First-principles data

compound; symmetry; measured; method; result
KMnF₄; Fdd2; KMnF4 (P21/c): volume 14.15 Å³/atom (293 K, diffraction); r2SCAN meta-GGA; atomic volume 14.2 Å³ per atom
CaO₂; Pa-3; CaO2 (I4/mmm): density 3.23 g/cm³; r2SCAN meta-GGA; "calculated density 3.02 g/cm3; energy above the lowest-energy combination of other phases 67 meV atom⁻¹; cohesive energy per atom 4.68 eV/atom"
Li₂GeS₃; Fdd2; -; r2SCAN meta-GGA; net magnetization 0.00 μB per atom
NaFe(SeO₃)₂; P2₁/c; -; HSE06 hybrid DFT; calculated direct band gap 3.22 eV